compound	symmetry	case	experiment	method	remark	result
Zn3Cd2S4Se	Cm	-	-	Stillinger-Weber (force field)	-	bulk modulus 72 GPa
cubic titanium orthosilicate	F-43m	-	-	r2SCAN	doubtful: the cell's symmetry or starting geometry may have kept it from a lower structure	volume 20.5 Å³ per atom
trigonal Zn2CdO3	P3m1	Fe(Zn) center (site 3 of 4), substituted fraction x = 1/12	-	PBE	-	substitution energy 0.65 eV
ordered GeTe0.25Se0.75	-	nanosheet	-	PBE	-	energy of mixing from GeSe and GeTe as such sheets 8.388 meV/atom
cubic ordered Ca0.75Sr0.25	Pm-3m	(111) slab, 6.4-Å-thick slab	-	r2SCAN	-	density of states within about 0.2 eV of the Fermi level 1.474 states/eV per atom
trigonal Al3PAs2	P3m1	neutral P(As) center (site 1 of 2), 54 atoms per supercell	-	PBE	-	mean outward shift of the defect site's first shell of neighbours -0.060 Å; largest shift of a host atom 0.062 Å
trigonal Zr2HfN3	P-3m1	Nb(Zr) center (site 2 of 3), Nb doping level: 25%	-	LDA	-	density of states within about 0.4 eV of the Fermi level 0.326 states/eV per atom
rhombohedral W2NbHfC3	R3m	(11-20) slab, 4.7-Å-thick slab	-	PET-OMat-S (machine-learned potential)	-	surface energy 2.77 J/m²
trigonal Co9Ta2Ti	P3m1	Ru(Co) center (site 1 of 5), Ru doping level: 3.7%	-	PBEsol	-	density of states within about 0.4 eV of the Fermi level 1.371 states/eV per atom; spin polarisation near the Fermi level -16.34 %; net spin moment of the cell 9.243 μB; largest spin moment on one atom 1.262 μB
monoclinic Sn2GeSiC2N8	Pm	-	-	PBE	doubtful	hole mass (harmonic mean over directions) 2.461 m_e
orthorhombic WThB4	Cmmm	(010) slab, 9.6-Å-thick slab	-	PBEsol	-	surface energy 2.56 J/m²
trigonal TaSiC2	P3m1	neutral Si(i) center, 36-atom cell, chemical potentials of the pure elements	-	PBE	doubtful: it includes the strain energy of another functional's geometry	defect formation energy 0.88 eV
monoclinic Cd4BeSe2Te3	Cm	(010) slab, 8.7-Å-thick slab	-	PBEsol+D3	-	electron affinity 3.93 eV
rhombohedral Ga2In2P3As	R3m	Ge(In) center (next to 4 P), substituted fraction x = 1/8	-	PBEsol	-	lattice constant a 4.037 Å; lattice constant c 39.51 Å; mean distance from the doped site to its 4 nearest neighbours 2.398 Å; change in volume per atom -0.573 %
tetragonal ZrHf3Sr2Ba2O12	P4mm	-	-	HSE06@PBE	-	calculated band gap 5.35 eV
trigonal TaZr3Hf2N6	P3m1	Nb(Hf) center (site 2 of 2), Nb doping level: 16.7%	-	AM05	-	density of states within about 0.4 eV of the Fermi level 0.312 states/eV per atom
Fe3Ge	Pm-3m	-	ordered moment = 2.2 μB (for Fe, by magnetisation measurements)	LDA	-	density of states within about 0.2 eV of the Fermi level 0.866 states/eV per atom; mean Fermi velocity 2.228 10⁵ m/s; spin polarisation near the Fermi level -66.43 %; largest spin moment on one atom 2.075 μB
brizziite (sodium metaantimonate)	-	-	volume = 12.92 Å³/atom (diffraction)	r2SCAN	-	volume 12.9 Å³ per atom
SrTa2NbC6	Cm	-	-	PBE	-	density of states within about 0.4 eV of the Fermi level 0.358 states/eV per atom; energy of mixing from SrNb3C6 and SrTa3C6 in the R3m structure -1.192 meV/atom
PbSe	Cmcm	sheet, 1 layer	-	rev-vdW-DF2	-	cleavage energy 0.44 J/m²
monoclinic ordered AlP0.25Sb0.75	Cm	-	-	PBE	-	density 3.791 g/cm³; mean distance to the nearest neighbour 2.544 Å; lattice constant a 14.16 Å; lattice constant b 4.278 Å; lattice constant c 7.405 Å; β of the conventional cell 100.1 °
monoclinic Ga5InSe4S2	Cm	nanosheet, 2-layer stack	-	HSE06@PBE	-	calculated band gap 2.27 eV
rhombohedral tantalum disulphide	R-3m	nanosheet, 4-layer stack	-	PBE+D3(BJ)	-	cleavage energy 0.63 J/m²
monoclinic AlGaS3	Cc	-	-	HSE06@PBE	-	calculated smallest direct gap 3.346 eV
delta-WN	P-6m2	(11-20) surface, 10.0 Å film	-	LDA	-	density of states within about 0.2 eV of the Fermi level 0.481 states/eV per atom
chalcopyrite CdSnP2	I-42d	-	density = 4.85 g/cm³ (chalcopyrite, 298 K, X-ray), a = 5.9, c = 11.513 Å (X-ray diffraction)	PBE	-	density 4.646 g/cm³; mean distance to the nearest neighbour 2.561 Å; lattice constant a 5.979 Å; lattice constant c 11.72 Å; mean distance from P to its 4 nearest neighbours 2.572 Å
rhombohedral NbTiC2	R-3m	P(C) center, substituted fraction x = 1/14	-	r2SCAN	-	substitution energy 1.33 eV
GeSiO4	C2221	(110) surface, 10.2 Å film	-	PBE	-	ionization potential 8.36 eV
defect chalcopyrite zinc aluminum selenide	-	neutral Va(Zn) center, 35 atoms per supercell	-	PBEsol	-	net spin moment of the cell 1.99 μB; largest spin moment on one atom 0.345 μB
monoclinic Ni8CoFe3	P2/m	-	-	LDA	-	lattice constant a 4.880 Å; lattice constant b 3.433 Å; lattice constant c 7.693 Å
rutile hafnium(IV) oxide	-	(001) slab, 8.0-Å-thick slab	-	PBEsol	-	ionization potential 5.23 eV
trigonal MoNbAs2	P-3m1	neutral As(Nb) center (site 2 of 2), 32-atom cell, chemical potentials of the pure elements	-	PET-MAD-S 1.6 (machine-learned potential)	-	defect formation energy 3.66 eV